[GGA-PBE] MgPbSe2 [No. 123] (remark: doubtful: it includes the strain energy of another functional's geometry): enthalpy of mixing ΔH_mix from the Fm-3m end members PbSe and MgSe = 128.7 meV per atom
[GGA-PBE] cubic diamond (C), 9 GPa: Poisson's ratio (Hill) = 0.083, speed of sound (longitudinal, polycrystalline) = 18.20 km s⁻¹, v_t (polycrystal) = 12.28 km s⁻¹, Θ_D (elastic) = 2250 K [expt.: C (diamond, 3-layer polytype, Fd-3m) at ambient pressure: Debye temperature = 1860 K (calorimetric, fitted where Cm = half of 3R); C (diamond, Fd-3m) at ambient pressure: Poisson's ratio = 0.07 (298 K), longitudinal speed of sound = 18000 m/s, transverse speed of sound = 12.3 km/s (derived from measured elastic constants)]
[GGA-PBEsol] marcasite-type RuAs2 [No. 58], +2% equibiaxial strain in (001): calculated energy band gap = 0.48 eV [expt.: unstrained RuAs2 (Pnnm): band gap = 0.8 eV (powder, 300 K, optical reflectance)]
[GGA-PBEsol] In2S3 [Cc]: mean atomic volume = 25.4 Å3/atom [expt.: In2S3 (R-3c): volume = 21.83 Å³/atom (diffraction)]
[PET-OMAD-S (machine-learned potential)] 2H-AgInO2 [P63/mmc]: elastic stiffness constant C44 = 10.28 GPa, Poisson's ratio (Hill) = 0.385
[DFT-LDA] K2AgP [No. 63]: calculated energy band gap = 1.07 eV
[GGA-PBEsol] TaMo2N3 [No. 189]: mean atomic volume = 10.2 Å3/atom
[GGA-PBE] δ-TiH2 [No. 225]: mean atomic volume = 7.2 Å3/atom [expt.: volume = 7.25 Å³/atom (diffraction)]
[GGA-PBEsol] Li2CaGeO4 [I-42m], +1.5% biaxial strain in the (001) plane: mean atomic volume = 10.9 Å3/atom [expt.: unstrained Li2CaGeO4 (I-42m): volume = 10.89 Å³/atom (diffraction)]
[MACE-MPA-0 (machine-learned potential)] HfTaC2 [P4/mmm]: mean atomic volume = 11.8 Å3/atom
[GGA-PBEsol] K4ZnAs2 [No. 166], +1% equibiaxial strain in (0001): E(ε) − E(0) = 0.705 meV per atom, average of the two in-plane principal stresses (tension taken as positive) = 0.356 GPa
[PBE0@PBE] Ba2ZnN2 [No. 139]: calculated energy band gap = 1.90 eV
[r²SCAN] face-centered cubic Al, 5 GPa: mean atomic volume = 15.2 Å3/atom [expt.: Al (Fm-3m) at ambient pressure: volume = 16.60 Å³/atom (diffraction)]
[r²SCAN] InGaNAs [R3m]: calculated energy band gap = 0.00 eV
[HSE] SnSi3 [P3m1], +1% biaxial strain in the (0001) plane: calculated direct gap E_g,dir = 0.616 eV
[r²SCANh] vacancy-ordered double perovskite Rb2SnCl6 [Fm-3m]: calculated direct gap E_g,dir = 3.814 eV [expt.: optical gap = 4.42 eV (powder, diffuse reflectance)]
[GGA-PBEsol] ordered Sc0.5In0.5N [No. 115], +2% equibiaxial strain in (001): calculated energy band gap = 1.30 eV
[GGA-PBE] YP [No. 225]: mean atomic volume = 22.8 Å3/atom [expt.: volume = 22.57 Å³/atom (diffraction)]
[LAK] antifluorite Na2O, -2% uniaxial deformation along [001]: calculated direct gap E_g,dir = 2.791 eV
[GGA-PBE] hexagonal close-packed Re, +2.4% (0001) biaxial strain, out-of-plane dimension fixed: electronic DOS in a window of about ±0.2 eV centered on the Fermi energy = 0.921 states/eV per atom, E(ε) − E(0) = 44.46 meV per atom, average of the two in-plane principal stresses (tension taken as positive) = 18.32 GPa
[GFN1-xTB (tight binding)] cubic InN: incompressibility = 77 GPa [expt.: InN (wurtzite, P63mc): bulk modulus = 125.5 GPa (X-ray diffraction)]
[GGA-PBEsol] zinc-blende CdTe [F-43m]: speed of sound (longitudinal, polycrystalline) = 3.209 km s⁻¹, v_t (polycrystal) = 1.544 km s⁻¹, Θ_D (elastic) = 159.2 K [expt.: longitudinal speed of sound = 3.35 km/s (zincblende), transverse speed of sound = 1.7 km/s (zincblende, 300 K), Debye temperature = 160.8 K (from elastic constants, limit T to 0 K)]
[GGA-PBEsol] ZnSiN2 [P3m1]: calculated direct gap E_g,dir = 0.768 eV
[HSEsol] delafossite CuGaO2, +2.4% uniaxial deformation along [0001]: calculated direct gap E_g,dir = 3.535 eV [expt.: CuGaO2 (Pna21): optical gap = 1.47 eV (at an unstated temperature, by diffuse reflectance, on a powder)]